Calculated properties

Li3Ga (Fm-3m)
functional: DFT-LDA
V/N: 14.9 Å³/atom

Cu5Au3 (Cmmm), (001) biaxial strain, ε = +1.2%
functional: GGA-PBEsol
V/N: 13.6 Å³/atom

Pb3S2BrCl (Cm)
functional: r²SCAN
V/N: 32.8 Å³/atom

Cd4S3Se (I4/mmm), -2% uniaxial strain along [100]
functional: r2SCAN-L
V/N: 21.0 Å³/atom

SiO2 (P2_1/c), (001) biaxial strain, ε = -1.6%
functional: r²SCAN
V/N: 14.1 Å³/atom
experimental value: unstrained SiO2 (P3221): volume = 12.55 Å³/atom (diffraction)

SrSeO4 (I4_1/a), (001) biaxial strain, ε = -2.25%
functional: DFT-LDA
V/N: 12.9 Å³/atom
experimental value: unstrained SrSeO4 (P21/c): volume = 14.52 Å³/atom (diffraction)

B3Al2P4As (R3m)
functional: r²SCAN
V/N: 15.4 Å³/atom

Sc2Sr2O5 (C2/m)
functional: GGA-PBEsol
V/N: 14.5 Å³/atom

Rh5Mo (P-62m)
functional: GGA-PBEsol
V/N: 13.7 Å³/atom

GaInSc2N4 (Amm2)
functional: r²SCAN
V/N: 14.0 Å³/atom

CdSe (R3m)
functional: HSE
V/N: 29.0 Å³/atom
experimental value: CdSe (P63mc): volume = 28.05 Å³/atom (diffraction)

ScFe2VN (P4/mmm)
functional: TM
V/N: 11.9 Å³/atom